Pt2Si (I4/mmm), +2.4% uniaxial strain along [100] / CHGNet 0.3.0 (machine-learned potential) / volume: 15.8 Å³ per atom; vs measured: unstrained Pt2Si (I4/mmm): volume 15.49 Å³/atom (diffraction)
Ru2Rh (Immm) / PBE / volume: 13.9 Å³ per atom
InS (Fm-3m) / r2SCAN+D3(BJ)-ATM+SOC / volume: 22.1 Å³ per atom; vs measured: InS (Pnnm): volume 23.29 Å³/atom (diffraction)
MnTa2W2Cr (C2/m) / PET-OMat-S (machine-learned potential) / volume: 15.5 Å³ per atom
SmNiB4 (I4/mmm) / PBE / volume: 10.4 Å³ per atom
InP, -1% uniaxial deformation along [110] / PBE / volume: 26.7 Å³ per atom; vs measured: unstrained InP (F-43m): volume 25.03 Å³/atom (diffraction)
Ga5AlAs6 (C222), biaxially strained by +1% in the (001) plane / PBE / volume: 24.2 Å³ per atom
Sr2ZrTiO6 (I4/m), external pressure of 6 GPa / rigid-ion Morse (force field) / volume: 12.7 Å³ per atom
TaMoS2Te2 (P-6m2) / r2SCAN+D3(BJ) / volume: 22.1 Å³ per atom
Sr2Co2O5 (P4/mmm), NM calculation / PBE / volume: 12.1 Å³ per atom; vs measured: Sr2Co2O5 (Ima2): volume 13.36 Å³/atom (diffraction)
GaAlAs2 (P3m1) / PBE+D3 / volume: 23.3 Å³ per atom
NaLiTa2S6 (R32), external pressure of 15 GPa / PET-OMAD-S+D3(BJ) (machine-learned potential) / volume: 16.6 Å³ per atom
LaMn4Al8 (I4/mmm) / PBE / volume: 15.7 Å³ per atom
Cs3Sr (Pm-3m) / optB88-vdW / volume: 92.1 Å³ per atom
CuO (P6_3/mmc), biaxially strained by +2% in the (0001) plane / LDA (remark: doubtful: it relaxed to a cell whose proportions differ from the given one's by over 8%) / volume: 11.2 Å³ per atom; vs measured: unstrained CuO (C2/c): volume 10.11 Å³/atom (diffraction)
wurtzite CdTe (P6_3mc) / PBE / volume: 36.5 Å³ per atom; vs measured: CdTe (F-43m): volume 34.01 Å³/atom (diffraction)
Sc2LuAlO6 (P-6m2) / r2SCAN / volume: 12.0 Å³ per atom
LuGaO3 (P6_3/mmc) / PBE / volume: 12.5 Å³ per atom
InAlSb2 (P-4m2) / MACE-MPA-0+D3(BJ) (machine-learned potential) / volume: 31.6 Å³ per atom
Si3Sn (P-4m2), biaxially strained by -1.6% in the (001) plane / r2SCAN / volume: 23.0 Å³ per atom
Ta7NbC8 (C2/m) / PET-OMat-S (machine-learned potential) / volume: 11.3 Å³ per atom
CuSe (Fm-3m) / PBE / volume: 17.3 Å³ per atom; vs measured: CuSe (P63/mmc): volume 19.31 Å³/atom (diffraction)
zinc-blende GaN (F-43m) / GFN1-xTB (tight binding) / volume: 12.9 Å³ per atom; vs measured: GaN (P63mc): volume 11.52 Å³/atom (diffraction)
Ge2SiN4 (P2_1/m), biaxially strained by +3% in the (001) plane / PBE / volume: 12.4 Å³ per atom
Cd3PBi (Cmme) / RPBE / volume: 28.3 Å³ per atom
Pb6Sn2Se3Te5 (Amm2), biaxially strained by +1% in the (001) plane / PET-OMat-S (machine-learned potential) / volume: 33.3 Å³ per atom
SnGe (P3m1) / PBEsol / volume: 28.6 Å³ per atom
W4Se7Te (P3m1), biaxially strained by -3.6% in the (0001) plane / PET-MAD-S 1.6+D3(BJ) (machine-learned potential) / volume: 20.1 Å³ per atom
Ba2LuCr3O8 (P4/mmm) / PBE+U / volume: 13.0 Å³ per atom
NiCuAl2 (P4/mmm), +3% uniaxial strain along [001] / revPBE / volume: 13.0 Å³ per atom
Ru / PET-OMat-S (machine-learned potential) / volume: 13.8 Å³ per atom; vs measured: volume 13.55 Å³/atom (diffraction)
Ni3TeP3Cl3 (R3), -1.6% uniaxial strain along [0001] / LDA / volume: 19.2 Å³ per atom